Formula & Symmetry & Method & Volume [Å3/atom] & expt. \\
\hline
2H delafossite InCuO$_2$ & - & DFT (LDA) & 13.3 & InCuO2 (R-3m): volume = 13.60 Å³/atom (diffraction) \\
V$_2$LuYO$_8$ & #82 & DFT-PBE & 11.8 & - \\
SrAs & #189 & DFT-PBEsol & 30.0 & - \\
ThCr2Si2-type Pd$_2$BaAs$_2$ & #139 & DFT-PBE & 21.8 & - \\
MgLi$_3$ & #225 & PET-OMAD-S (machine-learned potential) & 19.9 & - \\
gray antimony (Sb) & - & PET-MAD-S 1.6 (machine-learned potential) & 31.7 & volume = 30.21 Å³/atom (299 K, diffraction) \\
CrSiTe$_3$ & #148 & r2SCAN+D3(BJ) & 27.7 & - \\
AlScO$_3$ & #148 & rigid-ion Morse (force field) & 10.0 & AlScO3 (Pnma): volume = 9.30 Å³/atom (diffraction) \\